Computed values

Formula  Space group  System  Method  Remark  Result  experimental value
chlorine azide (N3Cl)  Cmc21, orthorhombic  -  rVV10  -  calculated smallest direct gap 1.925 eV  -
Hf2ZrS4Se2  P3m1  -  HSE12  -  calculated smallest direct gap 2.340 eV  -
Mg2PN3  Cmc21  +1% uniaxial strain along [001]  SOGGA11-X  -  calculated smallest direct gap 8.066 eV  -
BaZrAs2O8  C2/m, monoclinic  on the lattice of BaTiAs2O8  DFT-HSE06  -  calculated smallest direct gap 5.945 eV  -
Rb2SeCl4IBr  I4mm, tetragonal  +1.2% biaxial strain in the (110) plane  r2SCANh  -  calculated smallest direct gap 2.888 eV  -
K2BaTa2O7  I4/mmm, tetragonal  at 16 GPa  DFT-HSE06  -  calculated smallest direct gap 3.995 eV  -
half-Heusler ZrPdSn  -  -  DFT-r2SCAN  -  calculated smallest direct gap 1.282 eV  -
Cu3AlGa2O6  C2/m, monoclinic  -  DFT-PBEsol  -  calculated smallest direct gap 1.335 eV  -
InAl3Sb2P2  P3m1, trigonal  -  DFT-PBEsol  doubtful: the gap is so narrow that the bands may be crossed or inverted  calculated smallest direct gap 0.139 eV  -
Ba2SeTe  R-3m, rhombohedral  -  DFT-PBEsol  -  calculated smallest direct gap 1.811 eV  -
Na2PbCl6  P-3m1  -  DFT-HSE06  -  calculated smallest direct gap 2.751 eV  -
MgZnHgO3  P2/m, monoclinic  +1% uniaxial strain along [001]  DFT-PBEsol  -  calculated smallest direct gap 0.926 eV  -
Sr2SiGeO6  Fm-3m  -  PBEsol+D3(BJ)  -  calculated smallest direct gap 1.148 eV  -
InS  Pnnm  +0.8% biaxial strain in the (001) plane  DFT-HSE06  doubtful: the result may owe much to the strain of another method's geometry  calculated smallest direct gap 2.529 eV  unstrained InS (orthorhombic, Pnnm): smallest direct gap 2.58 eV (single crystal, 10 K, optical absorption)
FrLiZnTeSe  C2221, orthorhombic  -  DSH  -  calculated smallest direct gap 3.166 eV  -
Ge3Sn3Se2Te4  C2/m  -  DFT-HSE06  -  calculated smallest direct gap 0.355 eV; hole mass (harmonic mean over directions) 0.049 m_e  -
NbPtGa  F-43m  -  QSGW  -  calculated smallest direct gap 0.914 eV  -
YSc2InN4  I-4m2  -  DFT-HSE06  -  calculated smallest direct gap 1.853 eV  -
LaPtSbO6  P312, trigonal  -  QSGW  -  calculated smallest direct gap 5.456 eV  -
K2Cd2OSe2  C2/m  -1.5% biaxial strain in the (010) plane  evGW@r2SCAN  -  calculated smallest direct gap 2.965 eV  -
Au2CaSnS3Te  Cm, monoclinic  -  DFT-HSE06  -  calculated smallest direct gap 1.849 eV  -
BiTaSe4  I41/a, tetragonal  -  DFT-HSE06  -  calculated smallest direct gap 1.088 eV  -
KTlS  P3m1, trigonal  -  r2SCAN0  -  calculated smallest direct gap 3.228 eV  -
K2CdPbO4  I-42m, tetragonal  -  DFT-HSE06  -  calculated smallest direct gap 2.458 eV  -
rock-salt calcium oxide  Fm-3m, cubic  +3% shear strain between [110] and [001]  DD-RSH-CAM  -  calculated smallest direct gap 7.356 eV  unstrained CaO (NaCl structure, Fm-3m): smallest direct gap 6.88 eV (2 K, at X)
Ba2ZrHfO6  P4/mmm  -  DFT-HSE06  -  calculated smallest direct gap 5.098 eV  -
zinc telluride (ZnTe)  R3m, rhombohedral  -  EV93  -  calculated smallest direct gap 1.792 eV  ZnTe (cubic, F-43m): band gap 2.26 eV (300 K)
BeCdO2  I-42d, tetragonal  at 4.5 GPa  DFT-HSE06  -  calculated smallest direct gap 3.082 eV  -
magnesium metagermanate (MgGeO3)  R32, rhombohedral  -  GW (G₀W₀@HSE06)  -  calculated smallest direct gap 6.265 eV  MgGeO3 (Pbca): optical gap 5.68 eV (polycrystal, 295 K, diffuse reflectance)
Li4NI  P4/nmm  -  DD-r2SCANH  -  calculated smallest direct gap 2.136 eV  -
TlLiZn3O4  Cm, monoclinic  -  DD-r2SCANH+SOC  -  calculated smallest direct gap 3.477 eV  -
CsRb2As  Fm-3m  -  SG4  -  calculated smallest direct gap 0.840 eV  -